We ran HSE06 on Mg3BN3 (space group P4/mmm) (+3.6% shear strain between [110] and [001]) and found that its theoretical smallest direct gap is 1.566 eV.
When cubic BaZrO3 (+2% uniaxial strain along [001], other dimensions held) is calculated with r²SCAN, the theoretical smallest direct gap is 3.890 eV. As measured, unstrained BaZrO3 (cubic perovskite, Pm-3m) has a smallest direct gap of 4.89 eV (UV-visible transmittance).